Computed values

EAM (force field) run on Ta2NiAl3 (R-3m, #166) (remark: doubtful: it relaxed to a cell whose proportions differ from the given one's by over 8%) finished: V/N = 16 Å³/atom
MACE-MPA-0 (machine-learned potential) run on W4GaGe (P4/mmm, #123) finished: V/N = 15 Å³/atom
DFT (PBEsol) run on Sr2AuAs (R-3m, #166) finished: V/N = 31 Å³/atom
DFT (PBEsol) run on antiperovskite Lu3InN (Pm-3m) finished: V/N = 20 Å³/atom [lab value: volume 20.39 Å³/atom (diffraction)]
HSEsol run on matlockite-type bismuth oxybromide finished: V/N = 21 Å³/atom [lab value: volume 20.64 Å³/atom (diffraction)]
DFT (PBEsol) run on MgMoPt6 (P4/mmm, #123) finished: V/N = 15 Å³/atom
r²SCAN+SOC run on InGa3N3As (Cm) finished: V/N = 15 Å³/atom
PET-OMAD-S (machine-learned potential) run on YGaN2 (P-4m2, #115), uniaxially strained by +0.5% along [100] finished: V/N = 14 Å³/atom
PET-OMat-S (machine-learned potential) run on Pt2B (P63/mmc, #194) finished: V/N = 13 Å³/atom
DFT-LDA run on Na4AuIBrCl (P2/m, #10), uniaxially strained by +0.8% along [001] finished: V/N = 25 Å³/atom
DFT (PBEsol) run on Ca3YLu2Rh6 (Cmmm, #65) finished: V/N = 19 Å³/atom
PET-OMAD-S (machine-learned potential) run on YAg (Pm-3m, #221) finished: V/N = 23 Å³/atom [lab value: volume 23.70 Å³/atom (diffraction)]